Within DFT-PBE, orthorhombic cerium hafnium oxide Ce$_{2}$HfO$_{6}$ in Immm, no. 71 (remark: doubtful) is found to have an average electron effective mass of 4.58 m_e.
orthorhombic TlAlPAs in Pmm2, no. 25 was studied in DFT-PBEsol, where its calculated density equals 5.657 g/cm3, its average nearest-neighbor distance equals 2.465 angstrom, its cell length a equals 4.099 angstrom, its b-axis lattice constant equals 4.135 angstrom, its c-axis lattice parameter equals 5.841 angstrom and its Tl-site bond length averaged over the 4 nearest neighbours equals 2.623 angstrom.
Within HSE06@PBE, monoclinic SnGeO$_{2}$ in Cm, no. 8 is found to have a computed bandgap of 2.3 eV.
tetragonal Pb$_{5}$STe$_{4}$ in I4/mmm, no. 139 was studied in GFN1-xTB (tight binding), where its mean atomic volume equals 29 A^3/atom.
BaSrRu2O6 in Amm2 (+2.4% uniaxial strain along [100]) was studied in DFT-PBEsol, where its mean atomic volume equals 13 A^3/atom.
Within PBE+D3, monoclinic In$_{2}$Si$_{2}$O$_{7}$ (indium pyrosilicate) in C2/m, no. 12 is found to have an average electron effective mass of 0.35 m_e.
TlSe-type thallium indium sulfide was studied in hybrid DFT (HSE06), where its computed minimum direct band gap equals 1.490 eV. Experiment gives TlInS2 (layered, C2/c) a smallest direct gap of 2.58 eV (10 K, absorption and reflection spectroscopy).
Within HSE06@PBE, monoclinic indium aluminum nitride InAlN$_{2}$ in Cm, no. 8 (ε$_{biax}$ = +2.4% in the (100) plane) is found to have a computed minimum direct band gap of 2.048 eV. In the lab, Al0.5In0.5N (alloy, wurtzite, P63mc) shows an optical gap of 2.56 eV (film, sputtered on sapphire, degenerate n-type 10^20-10^21 cm-3, Burstein-Moss shifted).
trigonal manganese zinc telluride MnZnTe$_{2}$ in P-3m1, no. 164 was studied in DFT-PBE (remark: doubtful: it includes the strain energy of another functional's geometry), where its E$_{form}$ equals -0.1 eV atom⁻¹.
Within DFT-PBEsol, orthorhombic cesium lithium vanadium oxide Cs$_{2}$LiVO$_{4}$ in Cmc2$_{1}$, no. 36 (ε$_{biax}$ = +1% in the (001) plane) (remark: doubtful) is found to have a harmonic mean of the directional hole effective masses of 7.449 m_e.
Within DFT-PBE, Sc3BTl in Pm-3m is found to have an isotropically averaged Drude plasma energy of 2.627 eV, a ⟨ρλ⟩ (orientational average) of 17.86 10⁻¹⁶ Ω m², a Poisson's ratio (Voigt–Reuss–Hill average) of 0.212, a longitudinal wave velocity of the polycrystalline aggregate of 5.154 km/s, an isotropic aggregate V$_{S}$ of 3.116 km/s and a θ$_{D}$^el of 373.8 K.
scheelite-type calcium tungsten oxide (ε$_{biax}$ = -2% in the (001) plane) was studied in PET-OMat-S (machine-learned potential), where its strain energy equals 5.927 meV/atom and its avg. in-plane stress (+ = tension) equals -3.663 GPa.
rhombohedral B$_{2}$PSb in R3m, no. 160 (under 8 GPa) was studied in PET-MAD-S 1.6 (machine-learned potential), where its mean atomic volume equals 14 A^3/atom.
Within DFT-PBE, CuPt-ordered GaAlAs$_{2}$ is found to have an isotropic aggregate V$_{S}$ of 3.048 km/s and a θ$_{D}$^el of 350.8 K.
trigonal Na-Li-Bi compound Na$_{3}$Li$_{3}$Bi$_{2}$ in P3m1, no. 156 was studied in HSE06@PBE, where its computed minimum direct band gap equals 0.632 eV.
Within DFT-PBE, a sheet of In3GaSe3S (+2.4% biaxial strain in its plane) is found to have an ionization potential (IP) of 5.9 eV.